r2SCAN predicts that orthorhombic SrCu2O3 in Pmmn (uniaxial [001] strain of -1.5%) (remark: doubtful: the result may have an error that comes from the set-up or the analysis; without LO-TO splitting) has a highest optical phonon frequency at Γ of 591 1/cm.
PBEsol predicts that orthorhombic Ti2VSi3 in Amm2 ((100) plane strained biaxially by -1.6%) has a lowest zone-center optical phonon frequency (negative if imaginary) of 163.1 1/cm.
MACE-MPA-0 (machine-learned potential) predicts that orthorhombic Al3TaO7 in C222_1 has a lowest zone-center optical phonon frequency (negative if imaginary) of -251.8 1/cm.
HSE06 gives HgZnTe2 in R3m an enthalpy of formation of -0.43 eV/atom.
HSEsol gives rhombohedral Li4RaSb2 in R-3m ((0001) plane strained biaxially by +0.5%) a lowest zone-center optical phonon frequency (negative if imaginary) of 60.99 1/cm.
r2SCAN predicts that BeTe in P42/mnm has a calculated Eg (direct) of 2.585 eV. Measurements on BeTe (F-43m) find a smallest direct gap of 4.1 eV (298 K).
r2SCAN predicts that tetragonal SrMg2InSn in I4mm has a density of states within about 0.2 eV of the Fermi energy of 0.234 states/eV per atom.
SevenNet-l3i5+D3(BJ) (machine-learned potential) predicts that triclinic SbBr3 in P-1 (pressure: 1 GPa) has a V/N of 31.5 Å^3/atom. Measurements on SbBr3 (P212121) at ambient pressure find a volume of 34.39 Å³/atom (diffraction).